DFT results

We ran r2SCAN meta-GGA on Mg1 Si2 Sr1 Zn1 (P4₂/mmc) and found that its atomic volume is 21 Å^3/atom.
When F3 O3 Se1 Tl3 (R3m) is calculated with r2SCAN meta-GGA, the atomic volume is 17 Å^3/atom.
We ran DFT (PBEsol) on As1 Ga2 O7 P1 Zn1 (R3) and found that its atomic volume is 13 Å^3/atom.
When Fe1 Nb1 O6 Pb2 (Fm-3m) (uniaxially strained by +0.8% along [110]) is calculated with r2SCAN meta-GGA (remark: not the ground state), the atomic volume is 13 Å^3/atom.
When Ca1 Cu2 Sn2 (I4/mmm) is calculated with DFT (PBEsol), the atomic volume is 21 Å^3/atom.
We ran MS-B86bl on Hg1 Pb3 S4 (P4/mmm) and found that its atomic volume is 26 Å^3/atom.
When Ni7 Pd5 Sc2 Ti2 (I-42m) (+3% isotropic strain within the (001) plane) is calculated with r2SCAN meta-GGA, the atomic volume is 14 Å^3/atom.
We ran PET-MAD-S 1.6 (machine-learned potential) on WAs2 (Cmc21) and found that its atomic volume is 17 Å^3/atom.
When tellurium (Te) (Pm-3m) (under an applied pressure of 1.5 GPa) is calculated with rSCAN, the atomic volume is 31 Å^3/atom. When Te (P3121) at ambient pressure is measured, the volume is 34.00 Å³/atom (diffraction).
We ran MACE-MPA-0 (machine-learned potential) on AlB2-type BaGa₂ and found that its atomic volume is 29 Å^3/atom.
When coesite (silica) (+0.8% isotropic strain within the (010) plane) is calculated with HSE06 hybrid DFT, the atomic volume is 12 Å^3/atom. When unstrained SiO2 (C2/c) is measured, the volume is 11.39 Å³/atom (diffraction).
When Ag2 Al1 Cl6 Na1 (R3) (+0.8% isotropic strain within the (10-10) plane) is calculated with PET-MAD-S 1.6 (machine-learned potential), the atomic volume is 23 Å^3/atom.